Calculated properties

Formula; Symmetry; System; Theory; Remark; Result; experimental value
BiNiO3; R3c; -1% biaxial strain in the (0001) plane; DFT-PBEsol; -; strain perpendicular to the (0001) plane 1.144 %; -
NiPdGeSi; Pmc2_1; -; DFT (LDA); -; calculated Eg 0.00 eV; -
TiSiO4; P6_3mc; +0.5% biaxial strain parallel to (0001); MACE-MPA-0+D3(BJ) (machine-learned potential); -; "E(ε) − E(0) 0.477 meV per atom; average in-plane stress (σxx + σyy)/2 (tensile > 0) 0.738 GPa"; -
beta-GaN; -; -; GFN1-xTB (tight binding); -; atomic volume 12.9 A^3/atom; GaN (P63mc): volume 11.52 Å³/atom (diffraction)
TiNiLa2O6; P4/mmm; -; SevenNet-l3i5 (machine-learned potential); -; atomic volume 12.2 A^3/atom; -
CdZn3S3Te; P3m1; -; AM05; -; calculated smallest direct gap 0.240 eV; -
Ga7AlN6Sb2; Pm; -; MACE-MPA-0 (machine-learned potential); without LO-TO splitting; highest Γ-point phonon frequency 573 cm-1; -
NbTa2PO2; Pm; -; DFT-PBEsol; -; atomic volume 13.3 A^3/atom; -
InAl3As4; R3m; +1.6% biaxial strain in the (0001) plane; DFT-PBE; -; "hole effective mass (harmonic mean over directions) 0.160 m₀; E(ε) − E(0) 5.247 meV per atom; average in-plane stress (σxx + σyy)/2 (tensile > 0) 2.069 GPa"; -
BiSb2Se3; P3m1; -; PBE+D3(BJ); -; atomic volume 27.6 A^3/atom; -
ZrHf2O6; C222; -; PW91; doubtful: it includes the strain energy of another functional's geometry; ΔHf -3.25 eV per atom; -
Bi3Te2Se; P3m1; -2.4% biaxial strain parallel to (0001); PBE+D3(BJ); -; strain perpendicular to the (0001) plane 2.773 %; -
CdGeSe2; -; atomically thin sheet; DFT-PBEsol; -; ΔHf -0.13 eV per atom; -
Zn2NBr; P3m1; -; PBE+D3(BJ); -; lowest zone-centre optic mode frequency (negative when imaginary) 66.39 cm-1; -
ordered Ge0.25Si0.75O2; P3; at 6 GPa; DFT (r2SCAN); -; atomic volume 14.3 A^3/atom; -
WSiC2; P3m1; shear strain of +1.12% between the [11-20] and [0001] directions; DFT-PBEsol; -; "mean density of states in a window of roughly ±0.4 eV centred on EF 0.335 states/eV per atom; E(ε) − E(0) 0.134 meV per atom; τ_shear 0.355 GPa"; -
AlB7P8; Pmm2; -; r2SCAN+D4; doubtful: it includes the strain energy of another functional's geometry; ΔHf 0.08 eV per atom; -
CuPt-ordered Ga0.5Al0.5As; R3m; -3% axial strain in the [1-100] direction; DFT-PBE; -; "lattice parameter a 3.988 Å; c-axis lattice parameter 20.01 Å; crystal density 4.371 g/cm^3; average nearest-neighbour interatomic distance 2.460 Å; shortest Ga–neighbor distance in the first coordination shell 2.465 Å; d_max from Ga to its first coordination shell 2.497 Å"; -
In2SmLu; Fm-3m; -; MACE-MPA-0 (machine-learned potential); not the ground state; ΔHf -0.45 eV per atom; -
AgMo; Cmmm; +2% axial strain in the [001] direction; DFT (LDA); -; "mean density of states in a window of roughly ±0.2 eV centred on EF 0.673 states/eV per atom; Fermi-surface average of vF 5.612 10⁵ m/s"; -
TiNbAl6; Cmmm; -1% uniaxial strain along [100]; DFT-PBE; -; lowest zone-centre optic mode frequency (negative when imaginary) 157.9 cm-1; -
ordered In0.25Ga0.75N; P3m1; -; GW (G0W0@PBE); -; calculated smallest direct gap 1.466 eV; In0.25Ga0.75N (alloy, wurtzite, P63mc): band gap 2.71 eV (film, spectroscopic ellipsometry)
ordered Hf0.25Zr0.75O2; Pmm2; +2.4% axial strain in the [001] direction; DFT-PBEsol; -; calculated smallest direct gap 4.241 eV; -
ordered Ga0.75Al0.25P; R3m; at 6 GPa; PET-OMat-S (machine-learned potential); -; atomic volume 19.5 A^3/atom; -
HfZrO4; Pc; -0.8% biaxial strain in the (001) plane; HSE06@PBE; -; calculated Eg 5.98 eV; -
WHfO5; Pmn2_1; -1.5% [100] uniaxial strain, lateral dimensions fixed; DFT-PBEsol; -; calculated smallest direct gap 0.918 eV; -
CoSc6Te2; P-62m; -1.5% axial strain in the [0001] direction; DFT-PBE; -; mean density of states in a window of roughly ±0.2 eV centred on EF 1.233 states/eV per atom; -
WIn2O6; P4_2/mnm; -; PET-MAD-S 1.6 (machine-learned potential); -; lowest zone-centre optic mode frequency (negative when imaginary) 68.53 cm-1; -
Sn2CaBaO6; Imm2; -; DFT-PBEsol; -; ΔHf -2.30 eV per atom; -
CuScTe2; R-3m; -; DFT-PBEsol; doubtful; mean density of states in a window of roughly ±0.2 eV centred on EF 0.132 states/eV per atom; -
MnP-type NiSi; Pnma; +1% biaxial strain parallel to (001); GFN1-xTB (tight binding); doubtful: it relaxed to a cell whose proportions differ from the given one's by over 8%; "E(ε) − E(0) 0.752 meV per atom; average in-plane stress (σxx + σyy)/2 (tensile > 0) 1.161 GPa"; -
Zr2Hf2C3As; R-3m; -; PET-MAD-S 1.6 (machine-learned potential); without LO-TO splitting; highest Γ-point phonon frequency 604 cm-1; -